Zn3Mg4 [P6_3/m, hexagonal], (0001)-oriented surface, 11.5 Å slab / optPBE-vdW / workfunction: 3.96 eV
AuMoV2 [P4/mmm, tetragonal], (1 1 0)-oriented surface, 8.8 Å slab / HISS / computed band-gap energy: 0.00 eV
Ga3Rh4Cr [R-3m, rhombohedral] / r2SCAN+rVV10 / N(E) within ~0.4 eV of EF: 0.423 states/eV per atom / spin polarization P close to the Fermi level: 57.96 % / highest spin moment of any atom: 3.150 μB
Pb2Pd [I4/mcm, tetragonal], (1 0 0)-oriented surface, 17.2 Å slab / rev-vdW-DF2 / workfunction: 3.94 eV
IrNiCu4Ag [Cm] / HISS / computed band-gap energy: 0.00 eV
tricalcium aluminate [I4/mmm, tetragonal], (1 0 1)-oriented surface, 7.2 Å slab / r²SCAN / surface energy σ: 1.07 J/m²
trirutile VTa2O6, Te substitutional on Ta (Te_Ta), sublattice concentration 1/8 / mTASK (remark: not the ground state) / net μ_spin per cell: 11 μB / highest spin moment of any atom: 2.568 μB
Au2GdSi2 [I4/mmm, tetragonal], (1 0 0)-oriented surface, 8.5 Å slab / BEEF-vdW (remark: doubtful: it includes the strain energy of another functional's geometry) / surface energy σ: 1.11 J/m²
Mo2V3Nb2 [R-3m, rhombohedral], (10-11)-oriented surface, 11.2 Å slab / GGA-PBEsol / N(E) within ~0.2 eV of EF: 1.093 states/eV per atom
Mg6GaAl [P4/mmm], neutral Al vacancy, 64-atom cell / r²SCAN / N(E) within ~0.4 eV of EF: 0.360 states/eV per atom
Pt2TiHfSe8 [P2/m, monoclinic], neutral Pt vacancy (V_Pt) (site 1 of 2), 24-site supercell / r2SCAN+D3(BJ) / N(E) within ~0.4 eV of EF: 0.304 states/eV per atom
TiFe4Zn [F-43m], neutral Fe vacancy, 24-atom cell, from the pure elements / PET-OMat-S (machine-learned potential) / formation enthalpy: 1.84 eV
Zn5CdTe6 [P3m1, trigonal], neutral interstitial Zn (Zn_i), relative to the pure elements, supercell of 36 atoms / r2SCAN+SOC (remark: doubtful: it includes the strain energy of another functional's geometry) / formation enthalpy: 2.02 eV
trivanadium tetrasulfide [P6_3/m, hexagonal] / r²SCAN / length of lattice vector a: 9.090 angstrom / unit-cell edge length c: 3.233 angstrom [measured: a = 9.104, c = 3.297 Å (170 K, diffraction)]
MoCs2OCl5 [I4mm, tetragonal], (1 0 0)-oriented surface, 14.3 Å slab / r²SCAN / highest spin moment of any atom: 0.481 μB
SnAlMg4 [P4/mmm, tetragonal], (1 0 1)-oriented surface, 11.6 Å slab / r²SCAN / surface energy σ: 0.61 J/m²
In3P2As [Pmn2_1, orthorhombic], (1 0 0)-oriented surface, 10.5 Å slab / LDA / IP: 5.19 eV
Al3Ga2NiSc3 [P31m, trigonal], Cu substitutional on Ga (Cu_Ga), sublattice concentration 1/6 / PET-OMat-S (machine-learned potential) / substitution energy: 0.71 eV
In4Rb4Po3Te [Cm, monoclinic] / PET-MAD-S 1.6 (machine-learned potential) / Voigt–Reuss–Hill shear modulus: 10.83 GPa / VRH Young's modulus: 27.28 GPa / maximum zone-centre vibrational frequency of the computational cell: 162.3 1/cm / alloy formation enthalpy from the Cmcm parent compounds RbInPo and RbInTe: -0.640 meV per atom / Poisson's ratio (Voigt–Reuss–Hill average): 0.259 / longitudinal acoustic velocity (polycrystalline average): 2.521 km/s
Ca5Bi2O2 [P4/mmm] / MS0 / ΔEf: -1.85 eV atom⁻¹
cesium tetrafluoroantimonate(III) [C2, monoclinic], (1 0 0)-oriented surface, 11.3 Å slab / HSE / average distance from each atom to its closest neighbor: 2.149 angstrom / film thickness measured between the outermost atomic centers: 10.19 angstrom / shortest interatomic distance: 1.927 angstrom
stannite copper cadmium tin selenide [I-42m, tetragonal], Ni substitutional on Cu (Ni_Cu), sublattice concentration 1/8 / r2SCAN+rVV10 / substitution energy: 0.55 eV
ScSbSe [P4/nmm], (110) surface, 13.4 Å film / LDA (remark: doubtful: it includes the strain energy of another functional's geometry) / surface energy σ: 0.64 J/m²
ZnLaSi [P-6m2, hexagonal], (11-20)-oriented surface, 23.0 Å slab / AM05 / workfunction: 2.91 eV
IrMn2Sc3Ge3 [Amm2, orthorhombic] / BLYP / total magnetic moment per atom: 0.60 Bohr magnetons per atom
Ge5Si5C2 [P1], neutral Li interstitial, 48-atom cell, from the pure elements / r²SCAN (remark: doubtful: a reported test of magnetic order or of stability may not show what is said of it) / formation enthalpy: -0.74 eV
NbTaO5 [C2, monoclinic] / GGA-PBEsol / computed widest band gap in the vicinity of the Fermi level: 2.823 eV / computed E_gap (HOMO-LUMO): 2.823 eV
BiCaBaBr [R-3m, rhombohedral] / HISS (remark: doubtful) / me*: 0.57 mₑ
NiPdPt3Fe5 [P4mm, tetragonal] / r²SCAN / lowest zone-center optical phonon frequency (negative if imaginary): 43.03 1/cm
VCo3Ni3 [P63/m], (0001) surface, 10.0 Å film / r2SCAN+rVV10 (remark: doubtful: it includes the strain energy of another functional's geometry) / surface energy σ: 2.72 J/m²
Rh2V5Ta [P-4m2, tetragonal] / GGA-PBEsol / N(E) within ~0.4 eV of EF: 0.982 states/eV per atom
InAu2Ni [P4/mmm, tetragonal], neutral antisite Ni on the In sublattice (Ni_In), 32-site supercell / r2SCAN+rVV10 / N(E) within ~0.4 eV of EF: 0.490 states/eV per atom